In experiments on Ta (Im-3m), the mean surface energy is 2.5 J/m² (at the melting point). bcc Ta(110) (16.3 Å thick layer) was studied in MACE-MPA-0 (machine-learned potential), where its surface energy equals 2.21 J m-2.
Experiment gives InSb (F-43m) a volume of 33.98 Å³/atom (diffraction). Within PET-OMat-S (machine-learned potential), cubic InSb (Pa-3, no. 205) is found to have a V/N of 33.0 A^3/atom.
Experiment gives CoP2 (P21/c) a band gap of 0.34 eV (powder, temperature dependence of resistivity). monoclinic CoP₂ (P2₁/c, no. 14) was studied in PW91, where its calculated direct gap Eg,dir equals 0.504 eV.
Within PBE+D3(BJ), a free-standing 2D crystal of Bi₂BrI₅ (remark: doubtful) is found to have an EA of 3.93 eV.
Within PBEsol, trigonal GeSi₂(11-20) (P3m1, no. 156) (H-passivated thin film, t = 5.9 Å) is found to have an EA of 3.24 eV.
Within SevenNet-l3i5+D3(BJ) (machine-learned potential), a sheet of Sb2OTe2 (C2/m) (1 layer) is found to have a ΔEf of -0.34 eV atom⁻¹.
Within PBE, rhombohedral NaScSTe (R3m, no. 160) is found to have a ΔEf of -1.45 eV atom⁻¹.
tetragonal CuBiOTe(100) (P4/nmm, no. 129) (8.0 Å thick layer) was studied in PBE (remark: doubtful: it includes the strain energy of another functional's geometry), where its surface energy equals 0.30 J m-2.
Experimentally, the (110) surface of CdTe (F-43m) has an ionisation energy of 5.78 eV ((110) face). Within r2SCAN, sphalerite-type CdTe(110) (18.4 Å thick layer) is found to have an ionization energy of 5.48 eV.
rock-salt ScP(001) (Fm-3m, no. 225) (15.9 Å thick layer) was studied in MACE-MPA-0 (machine-learned potential), where its surface energy equals 0.86 J m-2.
Within r2SCAN, orthorhombic KLiAu₂S₂(010) (Amm2, no. 38) (14.7 Å thick layer) (remark: doubtful: the cells may differ in a second way, such as a distortion that only some of them made, so their differences needn't come from the stated change) is found to have an ionization energy of 4.81 eV.
Experimentally, HgS (F-43m) has an optical gap of 0.54 eV (film, absorption edge from transmission and reflection). Within revPBE+D3, beta-HgS (F-43m, no. 216) is found to have a calculated bandgap energy of 0.00 eV.
rock-salt LiCl(110) (5.4 Å thick layer) was studied in PBE+D3(BJ) (remark: doubtful: it includes the strain energy of another functional's geometry), where its surface energy equals 0.57 J m-2.
A (111) film of Ag (about 7 Å thick) was studied in PBE, where its a-axis lattice constant equals 2.930 Å, its average nearest-neighbor distance equals 2.912 Å and its z_max − z_min of the atomic positions equals 4.739 Å.
monoclinic Ga₄TeSe₃ (P2/m, no. 10) was studied in HSEsol, where its calculated bandgap energy equals 1.24 eV.
Within HSE06@PBE, the (001) surface of Rb5H4Cl (I4/mmm) (12.4 Å film) is found to have a calculated direct gap Eg,dir of 3.626 eV.
A neutral vacant O site in cuprite-type Ag₂O (Pn-3m, no. 224) (48-atom supercell, Ag-rich conditions) was studied in PET-OMAD-S (machine-learned potential), where its E_f equals 0.36 eV.
Measurements on undoped SiC (6H, P63mc) find a band gap of 2.86 eV (298 K, indirect). Bi incorporated on the Si sublattice (site 1 of 3) in 6H-SiC (1/24 substitution) was studied in GFN1-xTB (tight binding), where its calculated width of the largest electronic gap close to EF equals 2.103 eV and its calculated energy gap between occupied and unoccupied states equals 0.000 eV.
TaW (Cmmm) was studied in PBE, where its a-axis lattice constant equals 3.240 Å, its b equals 4.628 Å and its lattice parameter c equals 4.541 Å.
Experimentally, MoTe2 (P63/mmc) has an ionisation energy of 4.9 eV ((0001) face, photoemission). A free-standing 2D crystal of 2H-MoTe₂ (1 layer thick) was studied in r²SCAN+rVV10, where its ionization energy equals 5.04 eV.
Within r2SCAN, F incorporated on the O sublattice in cubic antiperovskite Li₃OCl (1/8 substitution) (remark: doubtful) is found to have a M_tot per cell of 0.109 μ_B and a largest on-site spin moment of 0.000 μ_B.
In experiments on NbS2 (phase not stated), the formation enthalpy is -356 kJ/mol (298.15 K). NbS2 (P63/mmc) was studied in PBE (remark: doubtful: it includes the strain energy of another functional's geometry), where its ΔEf equals -1.11 eV atom⁻¹.
In the lab, ZnS (phase not stated) shows an electron affinity of 3.9 eV (300 K). hexagonal ZnS(10-10) (9.8 Å thick layer) was studied in PBE, where its EA equals 3.59 eV.
Within PBE+D3(BJ), a neutral vacant S site (site 3 of 3) in trigonal Zr₂S₃Se (P3m1, no. 156) (vs. pure elements, 54 atoms/cell) (remark: doubtful) is found to have an E_f of 3.38 eV.